Simulation summary

Q: What does DFT-r2SCAN give for HfSn3S8 (R-3m, rhombohedral)?
A: The theoretical Eg^dir is 1.146 eV.

Q: What does GW (G0W0 from PBE) give for Pb2ZrHfO6 (R3m) (+1.6% uniaxial strain along [0001])?
A: The theoretical Eg^dir is 3.784 eV.

Task: estimate the GW (G0W0 from PBE) result for LiBaP (P-6m2, hexagonal).
Answer: theoretical Eg^dir 1.236 eV

Task: estimate the DFT-PBE result for CdZn4S5 (P3m1) (-2% biaxial strain in the (0001) plane).
Answer: theoretical Eg^dir 1.519 eV
In the lab, CdZn4S5 (alloy, F-43m) shows a band gap of 3.25 eV (film, 190 nm, optical absorption).